Compound & Space group & Case & Theory & Remark & Result & lab value \\
\hline
Cd$_5$NiO$_6$ & C2/m, monoclinic & - & r2SCAN meta-GGA & - & lowest optical phonon at the zone centre (negative if imaginary) 96.92 cm⁻¹ & - \\
In$_3$P$_2$Sb & I$\bar{4}$m2, tetragonal & at 3 GPa & r2SCAN meta-GGA & - & volume 27.4 Å³/atom & - \\
Zr$_2$AuC & P6$_3$/mmc, hexagonal & - & HSE06 hybrid DFT & - & calculated band gap 0.00 eV & - \\
MgYScHfO6 & R3 & -3.6% biaxial strain in the (0001) plane & MACE-MPA-0+D3(BJ) (machine-learned potential) & - & volume 11.7 Å³/atom & - \\
MgInGa4S8 & F-43m & -3% uniaxial strain along [111], other dimensions held & MVS & - & density of states within about 0.4 eV of the Fermi level 0.165 states/eV per atom & - \\
Hg$_2$WMoN$_4$ & P$\bar{6}$m2, hexagonal & - & MACE-MPA-0 (machine-learned potential) & doubtful: it relaxed to a cell whose proportions differ from the given one's by over 8%; without LO-TO splitting & highest zone-center phonon 761 cm-1 & - \\
SrZnC$_2$O$_6$ & R$\bar{3}$, rhombohedral & +1.5% biaxial strain in the (10-10) plane & r2SCAN meta-GGA & - & volume 11.7 Å³/atom & - \\
niobium disulfide & P4$_2$/mnm, tetragonal & at 2.5 GPa & HSE06 hybrid DFT & - & lowest optical phonon at the zone centre (negative if imaginary) 43.40 cm⁻¹ & - \\
HfScZn2 & Fm-3m & - & rSCAN & - & density of states within about 0.2 eV of the Fermi level 0.808 states/eV per atom; mean Fermi velocity 2.710 10⁵ m/s & - \\
Lu$_2$PdPtP$_2$ & Cm, monoclinic & - & HSE12s & - & density of states within about 0.4 eV of the Fermi level 0.289 states/eV per atom; energy of mixing from LuPtP and LuPdP in the P-6m2 structure 0.606 meV/atom & - \\
CaRhN & P4/mmm, tetragonal & - & optB88-vdW & - & volume 16.2 Å³/atom & - \\
PtTe2 & P-3m1 & +1% uniaxial strain along [11-20] & r2SCAN meta-GGA & - & mean transverse strain -0.489 % & - \\
Ba$_4$SSe$_3$ & Cmmm, orthorhombic & - & r2SCAN meta-GGA & - & lattice constant a 9.324 Å; lattice constant b 13.18 Å; lattice constant c 4.661 Å; density 4.743 g/cm³; mean distance to the nearest neighbour 3.278 Å; shortest distance from Ba to its first shell of neighbours 3.260 Å & - \\
cubic mercury telluride & F$\bar{4}$3m, cubic & - & PET-OMat-S (machine-learned potential) & - & volume 37.1 Å³/atom & volume = 33.85 Å³/atom (diffraction) \\
MoInO$_4$ & I4$_1$md, tetragonal & - & DFT (PBEsol) & - & density of states within about 0.4 eV of the Fermi level 0.394 states/eV per atom; spin polarisation near the Fermi level 34.02 %; shear modulus (Hill average) 64.24 GPa; Young's modulus (Hill average) 173.9 GPa; elastic constant C11 378.6 GPa; elastic constant C12 45.29 GPa & - \\
AgBaIrH6 & F-43m & - & PET-MAD-S 1.6 (machine-learned potential) & - & volume 12.3 Å³/atom & - \\